First-principles data

Q: What does PET-OMAD-S (machine-learned potential) give for MgLuNO (space group No. 123) (remark: without LO-TO splitting)?
A: The highest-frequency Γ mode without LO–TO splitting is 515 cm^-1.

Task: estimate the DFT (PBEsol) result for Nb3WO8 (space group No. 221) (+2.4% strain along [111], no Poisson relaxation) (remark: without LO-TO splitting).
Answer: highest-frequency Γ mode without LO–TO splitting 537 cm^-1

Task: estimate the DFT (PBEsol) result for Ba2Zn2AsSbF2 (space group No. 99) (uniaxial [100] strain of -1.5%) (remark: without LO-TO splitting).
Answer: highest-frequency Γ mode without LO–TO splitting 256 cm^-1

Task: estimate the PET-MAD-S 1.6 (machine-learned potential) result for Ca3NSb (space group No. 194) (remark: without LO-TO splitting).
Answer: highest-frequency Γ mode without LO–TO splitting 622 cm^-1

Task: estimate the SevenNet-l3i5 (machine-learned potential) result for MgGa2Te3Se (space group No. 1) (remark: without LO-TO splitting).
Answer: highest-frequency Γ mode without LO–TO splitting 245 cm^-1

Task: estimate the r2SCAN meta-GGA result for CdHgVO4 (space group No. 8) (remark: without LO-TO splitting).
Answer: highest-frequency Γ mode without LO–TO splitting 848 cm^-1

Task: estimate the HSE06 hybrid DFT result for cubic titanium trialuminide (uniaxial [110] strain of +0.5%) (remark: without LO-TO splitting).
Answer: highest-frequency Γ mode without LO–TO splitting 353 cm^-1

Q: What does rVV10 give for iron(II) sulfide (FeS) (space group No. 129) (uniaxial [100] strain of +2%) (remark: without LO-TO splitting)?
A: The highest-frequency Γ mode without LO–TO splitting is 392 cm^-1.

Q: What does r2SCAN meta-GGA give for InAlAsSb (space group No. 25) (remark: without LO-TO splitting)?
A: The highest-frequency Γ mode without LO–TO splitting is 340 cm^-1.

Q: What does PET-MAD-S 1.6 (machine-learned potential) give for ordered AlP0.8Sb0.2 (space group No. 44) (remark: without LO-TO splitting)?
A: The highest-frequency Γ mode without LO–TO splitting is 441 cm^-1.

Q: What does PET-MAD-S 1.6 (machine-learned potential) give for InAlAsBi (space group No. 115) (remark: without LO-TO splitting)?
A: The highest-frequency Γ mode without LO–TO splitting is 328 cm^-1.

Task: estimate the PET-MAD-S 1.6 (machine-learned potential) result for ordered Mo3Ge0.5Si0.5 (space group No. 200) (remark: without LO-TO splitting).
Answer: highest-frequency Γ mode without LO–TO splitting 309 cm^-1

Task: estimate the SevenNet-l3i5 (machine-learned potential) result for BaAsO3 (space group Fm-3m) (remark: without LO-TO splitting).
Answer: highest-frequency Γ mode without LO–TO splitting 655 cm^-1

Q: What does GAM give for SC16 gallium arsenide (space group No. 205) (remark: without LO-TO splitting)?
A: The highest-frequency Γ mode without LO–TO splitting is 233 cm^-1.
In experiments on GaAs (F-43m), the highest zone-centre phonon is 267.5 cm⁻¹ (zone-centre TO phonon).

Q: What does rev-vdW-DF2 give for Bi2S2Te (space group No. 12) (uniaxial [100] strain of +1.5%) (remark: without LO-TO splitting)?
A: The highest-frequency Γ mode without LO–TO splitting is 229 cm^-1.

Q: What does DFT (PBEsol) give for strontium oxide (SrO) (space group No. 186) (remark: without LO-TO splitting)?
A: The highest-frequency Γ mode without LO–TO splitting is 444 cm^-1.
Experiment gives SrO (Fm-3m) a highest zone-centre phonon of 224.2 cm⁻¹ (TO mode).

Q: What does Stillinger-Weber (force field) give for Hg3ZnSe4 (space group R3m) (+2% biaxial strain in the (11-20) plane, other dimensions held) (remark: without LO-TO splitting)?
A: The highest-frequency Γ mode without LO–TO splitting is 298 cm^-1.

Q: What does SG4 give for In3Al3Sb2As4 (space group No. 156) ((11-20)-plane biaxial strain: -3%) (remark: without LO-TO splitting)?
A: The highest-frequency Γ mode without LO–TO splitting is 379 cm^-1.

Task: estimate the DFT (PBEsol) result for Sr2GeO4 (space group I4/mmm) (+1% biaxial strain in the (001) plane) (remark: without LO-TO splitting).
Answer: highest-frequency Γ mode without LO–TO splitting 571 cm^-1

Q: What does r2SCAN meta-GGA give for K4SiCN4 (space group No. 12) (remark: without LO-TO splitting)?
A: The highest-frequency Γ mode without LO–TO splitting is 1965 cm^-1.

Task: estimate the DFT (PBEsol) result for Y2RuNiZn (space group Imm2) (-1% biaxial strain in the (001) plane) (remark: without LO-TO splitting).
Answer: highest-frequency Γ mode without LO–TO splitting 216 cm^-1

Task: estimate the HSE06 hybrid DFT result for K2NiF4-type dicalcium silicate (+1.5% shear deformation between [001] and [100]) (remark: without LO-TO splitting).
Answer: highest-frequency Γ mode without LO–TO splitting 741 cm^-1

Task: estimate the HSE06 hybrid DFT result for NaRa2O6Br (space group Fm-3m) (-1% biaxial strain in the (001) plane) (remark: without LO-TO splitting).
Answer: highest-frequency Γ mode without LO–TO splitting 675 cm^-1

Q: What does BEEF-vdW give for ScPdGa (space group No. 187) (remark: without LO-TO splitting)?
A: The highest-frequency Γ mode without LO–TO splitting is 215 cm^-1.

Task: estimate the EAM (force field) result for Fe7Co (space group No. 166) (remark: without LO-TO splitting).
Answer: highest-frequency Γ mode without LO–TO splitting 280 cm^-1

Q: What does HISS give for MoNiCu2 (space group P4mm) (remark: without LO-TO splitting)?
A: The highest-frequency Γ mode without LO–TO splitting is 272 cm^-1.

Task: estimate the DFT (PBEsol) result for Cu2In2B (space group Immm) (remark: without LO-TO splitting).
Answer: highest-frequency Γ mode without LO–TO splitting 462 cm^-1

Q: What does PET-OMat-S (machine-learned potential) give for Ti2Si3C5 (space group No. 44) (remark: without LO-TO splitting)?
A: The highest-frequency Γ mode without LO–TO splitting is 811 cm^-1.

Q: What does HSE12s give for MoRu3Al2 (space group No. 123) (remark: without LO-TO splitting)?
A: The highest-frequency Γ mode without LO–TO splitting is 400 cm^-1.

Task: estimate the rVV10 result for In3Ga3SSe5 (space group No. 8) ((001)-plane biaxial strain: +1%) (remark: without LO-TO splitting).
Answer: highest-frequency Γ mode without LO–TO splitting 290 cm^-1

Q: What does HSE06 hybrid DFT give for MgCdSeS (space group No. 25) ((001)-plane biaxial strain: -2.25%) (remark: without LO-TO splitting)?
A: The highest-frequency Γ mode without LO–TO splitting is 280 cm^-1.

Task: estimate the r²SCAN+D3(BJ)-ATM result for barium aluminum tantalate (Ba2AlTaO6) (space group No. 225) (P = 4 GPa) (remark: without LO-TO splitting).
Answer: highest-frequency Γ mode without LO–TO splitting 811 cm^-1